Simulation summary

r²SCAN gives Cs2AgSbCl6 double perovskite (Fm-3m) a r2SCAN high-frequency relative permittivity of 4.22.
r2SCAN+D4 gives monoclinic LuOI (C2/m) a net spin moment of 0.00 μB/atom.
r2SCAN+rVV10 predicts that orthorhombic CsRbBr₄Cl₂ (Pmn2₁) (no spin) has a calculated bandgap energy of 2.61 eV.
r²SCAN predicts that orthorhombic ZrZnGaAl intermetallic (Pmmm) has a ΔEf of -0.52 eV atom⁻¹.
r2SCAN+rVV10 predicts that cubic perovskite RbGeI₃ has a D_calc of 4.47 g/cm³, a decomposition energy ΔEd (compound minus competing phases) of 41 meV per atom and an E_coh per atom of 2.70 eV atom⁻¹.
GGA-PBEsol predicts that orthorhombic CuS (copper sulfide) (Amm2) has a phonon-limited electrical resistivity at room temperature in the lowest-resistivity direction of 16.95 μΩ·cm, a resistivity anisotropy ρ_max/ρ_min of 8.74, a ρph(77 K) from Ziman's resistivity formula of 4.56 μΩ·cm, a phonon-limited TCR at room temperature of 0.36 % per K, a Drude transport lifetime τtr at room temperature of 16.8 fs and a PBEsol plasma energy of 3.41 eV. Experiment gives CuS (P63/mmc) a plasma energy of 4.02 eV (nanostructure, Drude fit).
linear response in PBEsol gives tetragonal HfZr₂Zn intermetallic (P4/mmm) an electron-phonon mass enhancement parameter λ of 0.77.
r²SCAN predicts that triclinic SbCl₂F (P1̄) has an ε∞ of 3.36.
Boltzmann equation in r2SCAN+rVV10 predicts that rhombohedral HoCu₃S₃ (holmium copper sulfide) (R3̄) (temperature: 300) has a BTE-calculated mean phonon thermal conductivity κph at room temperature using the r²SCAN functional of 1.48 W/m·K, a lowest principal lattice thermal conductivity at room temperature from the phonon Boltzmann equation with r2SCAN force constants of 1.36 W/m·K, a max/min LTC anisotropy at room temperature (DFT-r2SCAN + BTE) of 1.13, a mean relative phonon linewidth at room temperature (dispersion-corrected r2SCAN) of 3.6 % and a proportion of κ_lat due to interband phonon tunnelling at room temperature (r2SCAN with vdW interactions) of 16 %.
r²SCAN gives K3TlF4 (Pm-3m) a cell volume per atom of 19.7 Å³/atom.
GGA-PBEsol predicts that C15 YIr₂ (Fd3̄m) has a cell volume per atom of 17.5 Å³/atom. Measurements on it find a volume of 17.75 Å³/atom (diffraction).
r²SCAN predicts that trigonal MgRh₃Al₂ intermetallic (P3̄m1) has a D_calc of 7.90 g/cm³, a decomposition energy ΔEd (compound minus competing phases) of -6 meV per atom, an E_coh per atom of 5.21 eV atom⁻¹ and a D(EF) of 0.19 per eV per atom.
r²SCAN predicts that orthorhombic Rb₂SrBeI₆ (rubidium strontium beryllium iodide) (Cmc2₁) (temperature: 300) has a lattice thermal conductivity along the most conductive direction at room temperature (BTE, r2SCAN) of 0.25 W/m·K, a directionally averaged lattice thermal conductivity κl at room temperature for a monoisotopic composition (Peierls–Boltzmann equation, r2SCAN) of 0.23 W/m·K, a r2SCAN BTE 4ph share of heat-carrying phonon scattering at room temperature of 17 % and a mean free path above which phonons carry half of the heat at room temperature (Boltzmann transport, r²SCAN) of 10.4 nm.
r²SCAN gives hexagonal Tl₂Si₄O₉ (P6₃/m) a ΔEf of -2.55 eV atom⁻¹.
r²SCAN gives hexagonal Zr₃Sn intermetallic (P6₃/mmc) a ΔEf of -0.39 eV atom⁻¹.
PBEsol, at 300 K with vibrations predicts that tetragonal Ti₂ReB₂ (titanium rhenium boride) (P4/mbm) has a mean atomic volume at room temperature from the PBEsol functional with lattice vibrations of 11.02 Å³/atom. Measurements on it find a volume of 11.09 Å³/atom (diffraction).
r²SCAN gives TaSbO4 (Cc) a static k value of 74.2.
r2SCAN+rVV10 predicts that trigonal CaMg₅Sb₂As₂ (P3̄m1) has a ΔEf of -0.80 eV atom⁻¹.
anisotropic Eliashberg theory in PBEsol gives BaPtAs (P-6m2) a Tc obtained by solving the anisotropic Eliashberg equations of 5.6 K.
r²SCAN gives PtIn2 (Fm-3m) an integrated solar absorptance A_sol of an optically flat surface of 24 %, a plasmonic quality factor −ε1/ε2 at 633 nm of 2.20, a R(633 nm) of 80 %, a visible light transmittance of a film 10 nm thick of 53 %, a polarised reflectance contrast ΔR at 633 nm of 0 points and a ratio of the second-largest to the largest principal plasma energy of 1.
r²SCAN gives orthorhombic La₃Te₄Br (Pnma) a fully quasi-harmonic mean linear thermal expansivity at room temperature computed with r2SCAN of 4.5 10⁻⁶/K, a r²SCAN fraction of the positive part of CTE(300 K) compensated by modes with γi < 0 of 56 %, a min. directional CLTE (r2SCAN, 300 K) of -23.7 10⁻⁶/K, a maximum coefficient of linear thermal expansion in any direction at room temperature (r2SCAN) of 20.0 10⁻⁶/K and a thermal expansion coefficient along the axis of lowest expansion at room temperature calculated with r2SCAN of -23.7 10⁻⁶/K.
r2SCAN+rVV10 predicts that tetragonal BiPtI (bismuth platinum iodide) (P4/nmm) has a cell volume per atom of 28.3 Å³/atom.
r²SCAN predicts that trigonal Y₄ScSi₃ (yttrium scandium silicide) (P3̄1m) has a D_calc of 4.26 g/cm³, a decomposition energy ΔEd (compound minus competing phases) of 0 meV per atom, an E_coh per atom of 5.10 eV atom⁻¹ and a D(EF) of 0.56 per eV per atom.
r2SCAN+rVV10 gives hexagonal BaCuP (barium copper phosphide) (P6₃/mmc) a D_calc of 5.58 g/cm³, a decomposition energy ΔEd (compound minus competing phases) of -56 meV per atom, an E_coh per atom of 4.20 eV atom⁻¹ and a D(EF) of 0.11 per eV per atom.
r2SCAN+rVV10 predicts that hexagonal NaSrP (sodium strontium phosphide) (P6₃/mmc) has a net spin moment of 0.00 μB/atom.
GGA-PBEsol gives orthorhombic Mg₄Al₄Si₃ (magnesium aluminum silicide) (Immm) a calculated bandgap energy of 0.00 eV.
HSE gives orthorhombic Cs₃CuTeS₉ (Cmce) a calculated minimum direct band gap of 2.36 eV.
r²SCAN predicts that orthorhombic RbAuTe (rubidium gold telluride) (Pmma) has a static k value of 9.2.
GGA-PBEsol gives trigonal Cs₃PtC₂ (cesium platinum carbide) (P3̄1m) a ΔEf of 0.01 eV atom⁻¹.
HSE gives hexagonal NbSBr₃ (P6₃/m) a calculated minimum direct band gap of 1.93 eV.
r²SCAN gives tetragonal Ba₂InO₃Br (P4/nmm) a net spin moment of 0.00 μB/atom.
r2SCAN, from the optical spectrum gives gamma TiAl a plasma frequency of the Drude term of 4.22 eV.